CuV$_2$O$_6$ (P$\bar{1}$), +0.5% uniaxial strain along [001]; hybrid DFT (HSE06); magnetization M: 0.1 μB/atom
K$_5$AuO$_2$Se (P4/mmm), on the lattice of K5AuO2Te; HSE03+SOC; frequency of the lowest Γ-point optical mode (negative values denote imaginary frequencies): 52.14 cm^-1
Ir$_2$ZnSi (P4/mmm); rev-vdW-DF2; cell volume per atom: 14 Å³ per atom
Zn$_4$CdS$_3$Se$_2$ (I4mm); vdW-DF-cx; N(E) within ~0.2 eV of E$_F$: 0.095 states/eV per atom
PtSi (P4/nmm); HSEsol+SOC; cell volume per atom: 14 Å³ per atom [expt.: PtSi (Pnma): volume 14.95 Å³/atom (diffraction)]
ZrNbZn (I4mm); DFT (PBEsol); cell volume per atom: 18 Å³ per atom
HgZn3SSe3 (Cm); DFT (PBEsol); transverse acoustic velocity v$_T$ in polycrystalline form: 2.039 km/s; Debye temperature from elastic constants: 239.5 K
PdNi (R$\bar{3}$m); DFT (r2SCAN); N(E) within ~0.4 eV of E$_F$: 0.716 states/eV per atom; spin polarization near the Fermi level: -55.57 %; largest single-site spin moment (m$_{max}$): 1.016 μ_B
Zr2PdSb3 (P-4m2); DFT (PBEsol); frequency of the lowest Γ-point optical mode (negative values denote imaginary frequencies): 63.79 cm^-1
BaAg$_2$Si$_2$ (I4/mmm); optB86b-vdW; enthalpy of formation: -0.3 eV per atom
RbKCl$_2$F$_2$ (Cmcm); DFT (PBEsol); static ε$_r$: 9
KAgZnS2 (P2/c), on the lattice of KAgCdS2; DFT (PBEsol); mean high-frequency relative permittivity: 4.795; static refractive index n(0) averaged over directions: 2.190
LiCa2NS (P4/mmm); DFT (PBEsol); incompressibility: 68 GPa
CoB (Pnma), +3% biaxial strain in the (010) plane; DFT (r2SCAN) (remark: without LO-TO splitting); maximum zone-center phonon frequency (no LO-TO splitting): 775 cm^-1
Na (P63/mmc); WC; N(E) within ~0.4 eV of E$_F$: 0.438 states/eV per atom
Li$_2$AgAsS$_4$ (I$\bar{4}$2m); PET-MAD-S 1.6 (machine-learned potential); arithmetic mean of the Voigt and Reuss shear moduli: 14.54 GPa; VRH-averaged elastic modulus E: 38.83 GPa; elastic stiffness coefficient c$_{11}$: 54.78 GPa; elastic stiffness coefficient c$_{12}$: 38.83 GPa; elastic stiffness coefficient c$_{13}$: 32.10 GPa; elastic stiffness coefficient c$_{33}$: 44.21 GPa